First-principles data

ZrSe2I2, Te_Se center (site 1 of 2) in a sheet, 1-in-12 replacement by hybrid DFT (HSE06) (remark: doubtful) → E_vac − E_CBM 4.21 eV
(100)-oriented HgCd2SSe2 surface (space group I-4m2), t_film = 4.3 Å by DFT-PBEsol → E_vac − E_CBM 3.95 eV
(11-20)-oriented Zn2BaSb2 surface (space group P-3m1), t_film = 9.1 Å by hybrid DFT (HSE06) → E_vac − E_CBM 2.60 eV
(11-20)-oriented PbMgSe2 surface (space group R3m), t_film = 12.0 Å by mBEEF → E_vac − E_CBM 3.17 eV
(11-20)-oriented PtLaSbO6 surface (space group P312), t_film = 7.9 Å by hybrid DFT (HSE06) → E_vac − E_CBM 4.58 eV
AuKBr3, (100)-cut slab, ~11 Å thick, indexed on the ordered crystal's axes, outermost Br replaced by Cl by BLYP+D3(BJ) → E_vac − E_CBM 4.85 eV
CsSrCl3 (space group P4/mbm), (100) surface, 11.6 Å film by HSE12s → E_vac − E_CBM 1.86 eV
CoAs2O6 (space group P-31m), (11-20) surface, 7.2 Å film by DFT-PBEsol (remark: not the ground state) → E_vac − E_CBM 5.92 eV
(100)-oriented WZrBaN4 surface (space group P21/m), t_film = 10.9 Å by r²SCAN+SOC → E_vac − E_CBM 3.09 eV
ZnAlNO (space group Pca21), (100) surface, 5.5 Å film by r²SCAN+D3(BJ)-ATM → E_vac − E_CBM 3.06 eV
ordered GeS0.5Te0.5 (space group Pmc21), ultrathin sheet, thickness 1 layer by hybrid DFT (HSE06) → E_vac − E_CBM 3.22 eV
(010)-oriented Ga2S2Te surface (space group Cc), t_film = 10.4 Å by DFT (LDA) → E_vac − E_CBM 4.74 eV
(11-20)-oriented Ga4BAs3Sb2 surface (space group R3m), t_film = 4.0 Å by DFT-PBEsol → E_vac − E_CBM 3.84 eV
ordered As2S1.5Te1.5 (space group Cm), ultrathin sheet, thickness 1 layer by r²SCAN+D3(BJ) (remark: doubtful) → E_vac − E_CBM 5.08 eV
zirconium diselenide (space group P-6m2), ultrathin sheet, 2-layer by DFT (LDA) (remark: doubtful: the result may have an error that comes from the set-up or the analysis) → E_vac − E_CBM 5.58 eV [expt.: ZrSe2 (P-3m1): electron affinity = 5.02 eV ((001) face, photoemission threshold minus known band gap)]
(10-10)-oriented β-calcium nitride surface, t_film = 3.5 Å by DFT (LDA) → E_vac − E_CBM 0.90 eV
(100)-oriented CuBaSeF surface (space group P4/nmm), t_film = 4.2 Å by hybrid DFT (HSE06) → E_vac − E_CBM 2.37 eV
(010)-oriented AuK5Cl4 surface (space group C2/m), t_film = 8.9 Å by HSE12s+SOC → E_vac − E_CBM 1.39 eV
(100)-oriented PdK2S2 surface (space group Immm), t_film = 10.8 Å by DFT-PBEsol → E_vac − E_CBM 2.71 eV
(100)-oriented LaBS3 surface (space group P21/m), t_film = 20.1 Å by hybrid DFT (HSE06) → E_vac − E_CBM 3.63 eV
(11-20)-oriented ordered Ga0.75Al0.25P0.5Sb0.5 surface (space group R3m), t_film = 6.1 Å by DFT (r2SCAN) → E_vac − E_CBM 4.83 eV
(001)-oriented calcium nitride fluoride surface (space group Fd-3m), t_film = 9.9 Å by DFT-PBEsol → E_vac − E_CBM 1.54 eV
(11-20)-oriented Si5C3 surface (space group P3m1), t_film = 6.3 Å by MS-PBEl → E_vac − E_CBM 4.58 eV
(110)-oriented half-Heusler CdNaAs surface, t_film = 9.2 Å by DFT (r2SCAN) → E_vac − E_CBM 3.13 eV